Task: estimate the mBJ result for orthorhombic tridymite (SiO2) (space group C2221, No. 20) ((001) in-plane biaxial strain of +1.5%, no out-of-plane cell relaxation).
Answer: computed E_g (direct) 8.832 eV
As measured, unstrained SiO2 (P42/mnm) has an optical gap of 8.75 eV (single crystal, 290 K, optical absorption threshold).

Q: What does DFT (PBEsol) give for tetragonal CsGeIBr2 (space group P4/mmm, No. 123) (remark: doubtful: it includes the strain energy of another functional's geometry)?
A: The heat of formation is -1.18 eV atom⁻¹.

Q: What does Vashishta (force field) give for InP ((001) plane strained biaxially by +1.2%)?
A: The lowest zone-center optical phonon frequency (negative if imaginary) is 311.2 cm^-1.

Q: What does r2SCAN meta-GGA give for orthorhombic Ni2GaAs (space group Pmn21, No. 31)?
A: The heat of formation is -0.33 eV atom⁻¹.

Q: What does PET-OMAD-S+D3(BJ) (machine-learned potential) give for WMoSe3Te (space group P3m1) (-1.2% biaxial strain in the (0001) plane)?
A: The atomic volume is 19.4 Å³/atom.

Task: estimate the PET-MAD-S 1.6 (machine-learned potential) result for c-BP.
Answer: Hill shear modulus 155.8 GPa, Hill Young's modulus E_H 357.3 GPa, single-crystal elastic constant C11 332.1 GPa, single-crystal elastic constant C12 86.95 GPa, single-crystal elastic constant C44 182.9 GPa and isotropic Poisson ratio (VRH) 0.147
Experimentally, BP (F-43m) has a shear modulus of 136 GPa, a Young's modulus of 324 GPa, a C11 of 315 GPa (zincblende), a C12 of 100 GPa (293 K), a C44 of 190 GPa (single crystal, picosecond interferometry at room temperature) and a Poisson's ratio of 0.19.

Task: estimate the DFT (PBEsol) result for orthorhombic HfSnO4 (space group Cmmm, No. 65) (pressure: 7.5 GPa).
Answer: lattice constant a 6.681 Å, length of lattice vector b 6.737 Å, lattice parameter c 3.173 Å, crystal density 8.400 g/cm³, average nearest-neighbor distance 2.045 Å and shortest bond length from Hf to its first coordination sphere 2.052 Å

Q: What does DFT-LDA give for orthorhombic CuGaS2 (space group Amm2, No. 38) (remark: doubtful: it includes the strain energy of another functional's geometry)?
A: The heat of formation is -0.60 eV atom⁻¹.

Q: What does DFT-LDA give for triclinic GaAlAs2 (space group P1, No. 1) (P1 ordered phase) (remark: doubtful: it includes the strain energy of another functional's geometry)?
A: The heat of formation is -0.39 eV atom⁻¹.

Task: estimate the LDA+U result for AgMnO2 (space group P63/mmc).
Answer: atomic volume 12.0 Å³/atom

Q: What does SevenNet-0+D3(BJ) (machine-learned potential) give for antiferrodistortive SrTiO3?
A: The atomic volume is 12.0 Å³/atom.
Experiment gives it a volume of 11.84 Å³/atom (diffraction).

Q: What does HSE06@PBE give for orthorhombic NaLiB2F8 (space group Amm2, No. 38) ((010) plane strained biaxially by -0.5%)?
A: The computed E_g (direct) is 10.76 eV.